Simulation summary

compound; space group; system; functional; remark; result; expt.
NiFe2W (100) surface; I-4m2, no. 119; 5.4 Å thick film; r2SCAN+rVV10; doubtful: it includes the strain energy of another functional's geometry; E_surf 3.2 J/m2; -
InZnAu2Ba; I-4m2, no. 119; -; vdW-DF-cx; -; calculated band-gap energy 0.0 eV; -
CuSr2O3; Immm, no. 71; Se_{O} center (next to 2 Cu), 1-in-15 replacement; SevenNet-0 (machine-learned potential); -; energy of substitution 3.5 eV; -
Ni5Pt4 (100) surface; I4/mmm, no. 139; 3.9 Å thick film; HSEsol; doubtful: the cells may be in different spin or electronic states, so their differences needn't come from the stated change; magnetic moment per atom 0.9 μB per atom; -
ZnNi3Ca2Si4; P-4m2, no. 115; V_{Si}⁰ center (site 3 of 3), 30-atom cell, chemical potentials of the pure elements; r²SCAN; -; formation enthalpy 2.0 eV; -
Cs2GeP2; Ibam; -; r²SCAN; -; "a 7.537 Å; b-axis length 14.37 Å; c-axis lattice parameter 6.402 Å"; -
LaPd8Ni4; I4/mmm; -; GGA-PBEsol; doubtful: it relaxed to a cell whose proportions differ from the given one's by over 8%; "DOS near EF (about ±0.4 eV) 1.313 states/eV per atom; near-EF spin polarization -37.20 %; highest spin moment of any atom 0.689 μ_B"; -
ordered Ti2Ge0.5Si0.5; P4/mcc, no. 124; -; MACE-MPA-0 (machine-learned potential); -; cell volume per atom 16 Å³ per atom; -
CuRh2; P-3m1, no. 164; -; r²SCAN; -; "a 2.663 Å; c-axis lattice parameter 6.418 Å"; -
Ni4Pt2FeMn; Pmm2, no. 25; V_{Ni}⁰ center (site 4 of 4), 32-atom host supercell; r²SCAN; -; "DOS near EF (about ±0.4 eV) 0.553 states/eV per atom; near-EF spin polarization -37.53 %; net spin magnetisation per cell 41.88 μ_B; highest spin moment of any atom 3.914 μ_B"; -
CaYPS; R3m; -; r²SCAN; -; "elastic stiffness constant C33 123.6 GPa; elastic stiffness constant C44 54.28 GPa; ν_VRH 0.212; vL (polycrystal) 6.342 km s⁻¹; transverse wave speed cT in a polycrystalline solid 3.832 km s⁻¹; elastic Debye temperature θD 441.3 K"; -
MoV8 (100) surface; I4/mmm, no. 139; 4.5 Å thick film; HISS; -; calculated band-gap energy 0.0 eV; -
Ta4NiAl; P4/mcc; neutral Ta vacancy, 24-atom cell; r²SCAN; doubtful: the average over energy may be far from the value at the Fermi level itself, and can even change the other way; DOS near EF (about ±0.4 eV) 0.752 states/eV per atom; -
OsRuSrO6 (11-20) surface; P312, no. 149; 7.9 Å thick film; mBEEF; doubtful; EA 5.3 eV; -
Cr6W7 (10-11) surface; R-3m, no. 166; 12.4 Å thick film; HISS; -; calculated band-gap energy 0.0 eV; -
Co2Pt2Ni3; C2/m; neutral C interstitial, 28-atom cell; r²SCAN; -; "DOS near EF (about ±0.4 eV) 0.914 states/eV per atom; near-EF spin polarization -65.61 %; net spin magnetisation per cell 25.89 μ_B; highest spin moment of any atom 2.096 μ_B"; -
IrRuZrSc (110) surface; F-43m, no. 216; 6.8 Å thick film; r²SCAN; -; "average nearest-neighbor distance 2.734 Å; height difference between the highest and lowest nuclei in the film 4.786 Å; minimum atomic pair distance r_min 2.677 Å"; -
FeTi2; I4/mmm, no. 139; -; r²SCAN; -; cell volume per atom 14 Å³ per atom; -
PdTa; P4/nmm, no. 129; Bi_{Pd} center, 1-in-16 replacement; GGA-PBEsol; -; DOS near EF (about ±0.4 eV) 0.680 states/eV per atom; -
trirutile Ta2NiO6 (100) surface; -; 4.7 Å thick film; GGA-PBEsol; -; EA 5.8 eV; -
Ba2Bi2O2Te3; C2/m; (010) surface, 6.5 Å film; HSE; -; calculated band-gap energy 0.0 eV; -
Al3Fe2; I4/mmm, no. 139; -; MACE-MPA-0 (machine-learned potential); -; "GH 97.89 GPa; Hill-averaged Young's modulus 240.9 GPa; elastic stiffness constant C11 228.0 GPa; elastic stiffness constant C12 118.4 GPa; elastic stiffness constant C13 105.2 GPa; elastic stiffness constant C33 228.6 GPa"; -
LiNbO3-type ULiO3 (11-20) surface; -; 8.1 Å thick film; GGA-PBEsol; -; magnetic moment per atom 0.2 μB per atom; -
r-BN; -; He_{i}⁰ center, 50-atom host supercell; OFR2; -; "calculated largest Eg near the Fermi energy 4.185 eV; calculated energy gap between occupied and unoccupied states 4.185 eV"; undoped BN (3-layer polytype, R3m): optical gap = 5.95 eV (8 K, micro-photoluminescence)